We ran r²SCAN on BaCdSb2 in No. 129 and found that its E_f is -0.76 eV atom⁻¹.

We ran mBEEF on InCoS2 in No. 166 (in the AuCoS2 lattice) and found that its near-Fermi-level density of states (DOS, window half-width ≈ 0.2 eV) is 0.218 states/eV per atom and its mean magnitude of the group velocity on the Fermi surface is 4.857 10⁵ m/s.

We ran r²SCAN on Al5InP2As4 in No. 156 and found that its atomic volume is 22.9 Å^3/atom.

We ran SevenNet-l3i5 (machine-learned potential) on LaCoAl4 in No. 63 and found that its E_f is -0.52 eV atom⁻¹.

We ran PET-MAD-S 1.6+D3(BJ) (machine-learned potential) on C6Al2Cl10N2Te4 in No. 2 and found that its compression modulus is 11 GPa.

When C4H9NO4Se in No. 7 (biaxial ε∥ = +0.8%, (001) plane) is calculated with HSE06+D3(BJ) (remark: doubtful: the cell may not be fully relaxed), the electron band mass is 2.25 m₀.

We ran PBEsol on La2CoSiGe in No. 8 and found that its atomic volume is 21.8 Å^3/atom.

When CoNi in No. 129 is calculated with HSE06, the calculated bandgap energy is 0.00 eV.

We ran HSE06 on C16Co2F24S8 in No. 2 and found that its calculated bandgap energy is 1.60 eV.

We ran r²SCAN on KHgNO3Cl2 in No. 194 and found that its E_f is -0.94 eV atom⁻¹.

When K2GaH5 in P4/mmm is calculated with PBEsol, the C13 is 11.91 GPa, the C33 is 69.92 GPa, the C44 is 16.27 GPa, the Poisson's ratio (Voigt–Reuss–Hill average) is 0.214, the aggregate compressional wave velocity VP is 4.447 km/s and the aggregate shear-wave velocity VS is 2.682 km/s.

When Ti15In6Bi2As in No. 69 is calculated with r²SCAN, the atomic volume is 18.3 Å^3/atom.

We ran HSE06 on TiMoMgC in P63mc (remark: without LO-TO splitting) and found that its highest optical phonon frequency at Γ is 684 1/cm.

When CrSiO3 in No. 51 (in the ZnSiO3 lattice) is calculated with rev-vdW-DF2, the electron band mass is 0.60 m₀.

We ran HSE06+D3(BJ) on C6H6N2O2Te in No. 2 (remark: doubtful: it includes the strain energy of another functional's geometry) and found that its E_f is -0.09 eV atom⁻¹.

We ran optB86b-vdW on NbW2MoS8 in P3m1 and found that its E_f is -1.04 eV atom⁻¹.

We ran MACE-MPA-0 (machine-learned potential) on TaCo3Al2 in No. 123 and found that its lowest zone-center optical phonon frequency (negative if imaginary) is 89.21 1/cm.

We ran PBEsol+D3(BJ) on Na3SbTe4 in No. 217 and found that its atomic volume is 28.1 Å^3/atom.

When LiCdInSe3 in No. 8 (under biaxial strain of +3% in the (010) plane, other dimensions fixed) is calculated with HSEsol, the calculated direct gap Eg,dir is 1.745 eV and the hole eff. mass (directional harmonic avg.) is 0.465 m₀.

Measurements on LuNiSb (F-43m) find a volume of 20.04 Å³/atom (diffraction). We ran BLYP on half-Heusler LuNiSb in F-43m and found that its atomic volume is 21.5 Å^3/atom.

We ran rMS-RPBEl on Li2US3 in C2/m and found that its maximum atom-resolved spin moment is 2.012 μ_B.

When Mn3Co2Ni7 in No. 47 is calculated with PET-OMat-S (machine-learned potential) (remark: without LO-TO splitting), the highest optical phonon frequency at Γ is 284 1/cm.

We ran MS-B86bl on Mn7Ru in No. 139 and found that its near-Fermi-level density of states (DOS, window half-width ≈ 0.2 eV) is 0.979 states/eV per atom, its spin polarization near the Fermi level is -10.93 % and its maximum atom-resolved spin moment is 2.816 μ_B.

We ran OFR2 on A15 Ta3Sn (ε_[111] = +3%, uniaxial) and found that its near-Fermi-level density of states (DOS, window half-width ≈ 0.2 eV) is 1.048 states/eV per atom.